Computed values

pre-perovskite lead(II) titanate (I4/m, #87), +2% uniaxial strain along [110] / optB88-vdW (remark: doubtful) / reciprocal of the direction-averaged inverse hole effective mass: 1.406 m_0
Pt₂SSe₂Te (P3m1, #156) / rev-vdW-DF2 (remark: without LO-TO splitting) / highest optical phonon frequency at Γ: 249 cm^-1
OsSbSe (P2₁/c, #14), +0.8% biaxial strain in the (001) plane / CHGNet 0.3.0 (machine-learned potential) / volume per atom: 20.5 A^3/atom
Cd₄TeSe₃ (P-43m, #215) / HSE06 / calculated energy band gap: 1.45 eV
Ga₅PAs₄ (R3m, #160), +1.5% biaxial strain in the (0001) plane, other dimensions held / r2SCAN / electron band mass: 0.06 m_0
Rb₄SnS₄ (P-43m, #215) / revPBE / electron band mass: 0.45 m_0
Ga2B2N3P (P3m1) / WC / calculated energy band gap: 0.79 eV
Sc₃AlN₄ (P-43m, #215), +0.75% uniaxial strain along [110] / PBEsol / calculated minimum direct energy gap: 2.445 eV
3R-molybdenum(IV) telluride, at 1 GPa / rev-vdW-DF2 / volume per atom: 25.1 A^3/atom; vs measured: MoTe2 (P63/mmc) at ambient pressure: volume = 24.96 Å³/atom (diffraction)
ScAg₂In (Fm-3m, #225) / PET-OMat-S (machine-learned potential) / bulk elastic modulus: 81 GPa
rubidium magnesium trifluoride (Pm-3m, #221), on the lattice of KMgF3 / PET-MAD-S 1.6 (machine-learned potential) / v_L (polycrystal): 6.442 km s⁻¹ / aggregate shear-wave velocity V_S: 3.711 km s⁻¹ / elastic Debye temperature θ_D: 527.7 K
Pb₅STe₄ (I4/mmm, #139), +1.5% biaxial strain in the (001) plane / r2SCAN / volume per atom: 34.1 A^3/atom
MnFePtNi (Pmmm, #47), -0.8% biaxial strain in the (001) plane / PBEsol / near-Fermi-level density of states (DOS, window half-width ≈ 0.4 eV): 0.914 states/eV per atom / maximum local spin moment: 3.066 μ_B / strain energy per atom: 1.369 meV per atom / ⟨σ_∥⟩ (tension positive): -2.287 GPa
t-tellurium / LDA / volume per atom: 32.1 A^3/atom; vs measured: volume = 34.00 Å³/atom (diffraction)
SnSiGe₂ (P3m1, #156), -1.6% biaxial strain in the (0001) plane / LDA / volume per atom: 23.9 A^3/atom
SnWO₅ (I4mm, #107), on the lattice of VWO5 / r2SCAN / calculated energy band gap: 2.93 eV